crystal  symmetry  system  theory  result  experiment
BaAuO2  P63/mmc  -  DFT (PBEsol)  volume per atom 22.6 Å³ per atom  -
ordered CdS0.2Te0.8(010) slab  No. 8  6.8 Å thick film  DFT (r2SCAN)  valence band maximum below the vacuum level 5.60 eV  -
ScCu5Ga7  No. 8  substitutional Zn impurity at the Ga site (ZnGa) (next to 4 Cu, 9 Ga and 1 Sc), 1/14 substitution  hybrid DFT (HSE06)  DOS near E_F (about ±0.4 eV) 0.211 states/eV per atom  -
CdI2-type TiTe2  -  -  DFT-LDA  volume per atom 25.4 Å³ per atom  volume 26.76 Å³/atom (diffraction)